Simulation summary

| crystal | space group | system | theory | remark | result | observed |
|---|---|---|---|---|---|---|
| GaPO4 | C2 | - | DFT-HSE06 | - | calculated VBM–CBM gap 6.64 eV | GaPO4 (P3121): band gap = 7.1 eV |
| MgZrF6 (magnesium hexafluorozirconate) | R-3 | - | r2SCAN+rVV10 | the crystal is unstable | ΔE_hydrolysis (to HF) 0.52 eV per H₂O | - |
| Rb2GeCl4 | I4/mmm | - | DFT-r2SCAN | - | formation enthalpy -1.68 eV/atom | - |
| Ag2SbF6 | F-43m | NM calculation | DFT-r2SCAN | - | formation enthalpy -1.88 eV/atom | - |
| BaLuF5 | I4/mcm | - | DFT-r2SCAN | - | net magnetization 0.00 Bohr magnetons per atom | - |
| SrMnGe2O6 | C2/c | - | r2SCAN+U | - | calculated minimum direct band gap 1.98 eV | - |
| Ni2TaTe2S | P21/m | - | r2SCAN+rVV10 | - | exfoliation energy per unit area 22.1 meV Å⁻²; monolayer ionization potential 4.83 eV; net magnetic moment per unit area of a freestanding monolayer 0 μB per nm²; calculated Eg(monolayer) − Eg(bulk) 0.00 eV; vacuum-level shift from one side of a freestanding layer to the other 0.00 eV | - |
| Mn3Fe2F12 | P2 | - | r2SCAN+U | - | crystallographic density Dx 3.92 g/cm³; E_hull (compound itself excluded from the hull) 29 meV atom⁻¹ | - |
| AgMgPtO4 | Imma | - | a test of r2SCAN's magnetic order (no splitting calculated) | - | average altermagnetic spin splitting (HSE06) 0.000 eV | - |
| ureyite (NaCrSi2O6) | - | - | DFT-PBE | - | crystallographic density Dx 3.48 g/cm³; E_hull (compound itself excluded from the hull) 7 meV atom⁻¹; cohesive energy 5.76 eV/atom | density = 3.6 g/cm³ (kosmochlor, calculated from X-ray cell) |
| ScNi2Al5 | Immm | - | DFT-PBE | - | formation enthalpy -0.49 eV/atom | - |
| Fe9NbO16 | P3m1 | - | r2SCANh | - | calculated VBM–CBM gap 2.05 eV | - |
| Si2O3(OH)2·3H2O | P1 | - | r2SCAN+rVV10 | - | net magnetization 0.00 Bohr magnetons per atom | - |
| LaYAl2O6 | Imm2 | - | DFT-HSE06 | - | atomic volume 10.5 A^3/atom | - |
| YCo3 | R-3m | double counting: fixed, kelvin: 600 | PBEsol+DMFT at 600 K with a fixed double counting | - | magnetic-ion PDOS normalized to the total DOS at the poorer DMFT gap edge (0 when the gap is absent or determined by a wide band) 0.0 % | - |
| TiVNi | Cmcm | - | DFT-r2SCAN | - | elastic shear modulus 57 GPa; elastic modulus (E) 152 GPa | - |